Simulation summary

Formula, Symmetry, Case, Theory, Remark, Result, lab value
Mn₂GeS₄, No. 121, using the Mn₂GeSe₄ cell parameters, DFT-LDA, -, maximum atom-resolved spin moment 4.348 Bohr magnetons, "unstrained Mn2GeS4 (orthorhombic, Pnma): ordered moment = 4.7 μB (for Mn, 4.2 K)"
CrTiSi₃C₅, No. 156, under biaxial strain of +1% in the (0001) plane, r2SCAN meta-GGA, -, maximum atom-resolved spin moment 1.954 Bohr magnetons; strain energy E_s 3.126 meV atom⁻¹; average of the two in-plane principal stresses (tension taken as positive) 4.450 GPa, -
CaReF₆, No. 148, under biaxial strain of -1% in the (11-20) plane, DFT (PBEsol), -, maximum atom-resolved spin moment 1.701 Bohr magnetons; strain energy E_s 0.371 meV atom⁻¹; average of the two in-plane principal stresses (tension taken as positive) -0.305 GPa, -
NaGdSe₂, No. 166, under biaxial strain of -2.4% in the (0001) plane, r2SCAN meta-GGA, -, maximum atom-resolved spin moment 7.019 Bohr magnetons; strain energy E_s 9.772 meV atom⁻¹; average of the two in-plane principal stresses (tension taken as positive) -2.575 GPa, -
VRuTaO6, P42nm, -, MS0, -, maximum atom-resolved spin moment 0.995 Bohr magnetons, -
VCr₃Se₅S, No. 1, -, HSE06 hybrid DFT, -, maximum atom-resolved spin moment 3.186 Bohr magnetons, -
VTl₂F₄, No. 139, -, AM05+U, -, maximum atom-resolved spin moment 2.705 Bohr magnetons, -
iron(III) tantalate, No. 119, -, HSE06 hybrid DFT, -, maximum atom-resolved spin moment 4.130 Bohr magnetons, "FeTaO4 (P42/mnm): ordered moment = 2.96 μB (for Fe, 77 K)"
SrMoF₆, No. 87, +1% strain applied along the [110] axis, HSE06 hybrid DFT, -, maximum atom-resolved spin moment 1.749 Bohr magnetons, -
orthorhombic copper germanate, No. 51, -1% strain applied along the [010] axis, LDA+U, not the ground state, maximum atom-resolved spin moment 0.726 Bohr magnetons, -
Ag₂FeBr₄, No. 65, -, r2SCAN-L, -, maximum atom-resolved spin moment 3.522 Bohr magnetons, -
paramontroseite vanadium dioxide, No. 62, under biaxial strain of -1.2% in the (010) plane, HSE06 hybrid DFT, -, maximum atom-resolved spin moment 0.883 Bohr magnetons; strain energy E_s 2.300 meV atom⁻¹; average of the two in-plane principal stresses (tension taken as positive) -2.717 GPa, -
Ba₂HfMnO₆, No. 225, -, WC, not the ground state, maximum atom-resolved spin moment 2.594 Bohr magnetons, -
cerium oxyselenide, No. 164, -, HSE06 hybrid DFT, -, maximum atom-resolved spin moment 0.913 Bohr magnetons, -
nickel tungstate, No. 13, under biaxial strain of -3% in the (100) plane, r2SCAN+rVV10, not the ground state, maximum atom-resolved spin moment 1.681 Bohr magnetons, "NiWO4 (P2/c): ordered moment = 2.25 μB (for Ni, by neutron diffraction, on a single crystal)"
Fe2BiNbO6, R3, -, HSE06 hybrid DFT, -, maximum atom-resolved spin moment 3.690 Bohr magnetons, -
KVCl3, P63/mmc, -, DFT (PBEsol), not the ground state, maximum atom-resolved spin moment 2.003 Bohr magnetons, -
Na₃MnH₆, No. 148, under biaxial strain of -1.2% in the (11-20) plane, r2SCAN+rVV10, -, maximum atom-resolved spin moment 1.668 Bohr magnetons; strain energy E_s 0.331 meV atom⁻¹; average of the two in-plane principal stresses (tension taken as positive) -0.855 GPa, -
Cu₂MnTiS₂Se₂, No. 42, -, r2SCAN meta-GGA, not the ground state, maximum atom-resolved spin moment 4.294 Bohr magnetons, -
GeCu₂O₄, No. 70, under biaxial strain of +2% in the (110) plane, r2SCAN meta-GGA, -, maximum atom-resolved spin moment 0.683 Bohr magnetons; strain energy E_s 4.388 meV atom⁻¹; average of the two in-plane principal stresses (tension taken as positive) 3.190 GPa, "unstrained GeCu2O4 (I41/amd): ordered moment = 0.89 μB (for Cu, 2 K, neutron powder diffraction)"
Mn₂CoAl, No. 216, under biaxial strain of -3% in the (110) plane, r2SCAN+rVV10, "doubtful: the run may have ended in a false, metastable or unconverged electronic or spin state", maximum atom-resolved spin moment 3.609 Bohr magnetons, -
BaCrF₆, No. 166, under biaxial strain of -0.5% in the (0001) plane, r2SCAN meta-GGA, -, maximum atom-resolved spin moment 1.782 Bohr magnetons; strain energy E_s 0.258 meV atom⁻¹; average of the two in-plane principal stresses (tension taken as positive) -0.699 GPa, -
GdSeF, No. 129, using the GdSF cell parameters, PBEsol+U, -, maximum atom-resolved spin moment 6.866 Bohr magnetons, -
K₂MnCl₄Br₂, No. 139, under biaxial strain of +2.4% in the (001) plane, r2SCAN+SOC, -, maximum atom-resolved spin moment 3.138 Bohr magnetons; largest absolute orbital contribution to an atom's magnetic moment 0.005 Bohr magnetons, -
TiV₂S₄Se₂, No. 164, using the TiSn₂S₄Se₂ cell parameters, HISS, -, maximum atom-resolved spin moment 1.883 Bohr magnetons, -
CaMnF₆, No. 148, under biaxial strain of +1% in the (0001) plane, r2SCAN+rVV10, doubtful: it relaxed to a cell whose proportions differ from the given one's by over 8%, maximum atom-resolved spin moment 2.567 Bohr magnetons; strain energy E_s 0.258 meV atom⁻¹; average of the two in-plane principal stresses (tension taken as positive) 0.341 GPa, -
TmAgTe₂, No. 113, -, MGGAC, -, maximum atom-resolved spin moment 1.823 Bohr magnetons, -
CdHgMn2Te4, P3m1, -, TASK, not the ground state, maximum atom-resolved spin moment 4.586 Bohr magnetons, -
La₂CrMoO₈, No. 5, -, DFT (PBEsol), -, maximum atom-resolved spin moment 1.397 Bohr magnetons, -
Mg₃NiO₄, No. 221, +1.5% strain applied along the [110] axis, r2SCAN+rVV10, -, maximum atom-resolved spin moment 1.573 Bohr magnetons; strain energy E_s 2.007 meV atom⁻¹; uniaxial stress (tension positive) 4.656 GPa, -
CaMnBr₆, No. 5, -, TASK, -, maximum atom-resolved spin moment 3.613 Bohr magnetons, -
Ru2Co3Ag, P4/mmm, -, DFT-LDA, -, maximum atom-resolved spin moment 0.000 Bohr magnetons, -